According to hybrid DFT (HSE06), Ga4SnSb2Te (I-42m) has a cell volume per atom of 29.5 Å^3/atom.
At the r2SCAN+rVV10 level, SrHg₂ intermetallic (P6/mmm, #191) shows a ΔEf of -0.57 eV/atom.
According to r2SCAN+rVV10, the lanthanum scandium selenide LaSc₃Se₆ (P2₁/m, #11) has a ΔEf of -2.05 eV/atom.
As measured, MgSnN2 (alloy, Fm-3m) has a band gap of 2.3 eV. According to hybrid DFT (HSE06), MgSnN2 (Pna21) has a computed VBM–CBM gap of 2.27 eV.
According to r2SCAN+rVV10, Pd4Se (P-421c) has a cell volume per atom of 15.6 Å^3/atom.
At the rev-vdW-DF2 level, the (1 0 -1) surface of TiTe₃ (titanium tritelluride) (P2₁/m, #11) shows a work function Φ of 4.85 eV.
At the optB86b-vdW level, AuO₈RbSe₂ (C2/m, #12) shows a net magnetization of 0.00 μ_B/atom.
According to the study of doping limits (r2SCAN, against HSE06's band edges), the barium indium gallium oxide Ba₂InGaO₅ (Imma, #74) has an n-type dopability limit below the conduction-band minimum (CBM) of 0.04 eV and a Fermi-level limit for hole doping, measured upward from the top of the valence band of 0.27 eV.
At the the study of a defect (r2SCAN, against HSE06's band edges) level, a titanium-for-molybdenum substitution in yttrium molybdenum oxide Y₆MoO₁₂ (R-3, #148) shows a ΔEf of the defect at midgap under optimal growth conditions for its formation of 1.53 eV and an E_form (lowest-energy defect site, midgap EF, growth conditions favouring the defect) of 1.53 eV.
At the DFT (r2SCAN) level, the (1 1 -2) surface of Ag₇Al₃ intermetallic (C2/m, #12) shows a work function Φ of 4.66 eV.
According to r2SCAN with the RPA's correction, a neutral silicon vacancy defect in CSiV₂ (P6₃/mmc, #194) has a RPA-corrected E_f(V_Si) of 1.17 eV.
Measurements on Gd2MoO6 (C2/c) find a band gap of 3.28 eV (powder, absorption edge from reflection spectrum). At the r2SCAN+U level, the gadolinium molybdenum oxide Gd₂MoO₆ (I4₁/acd, #142) shows a computed lowest direct bandgap of 2.90 eV.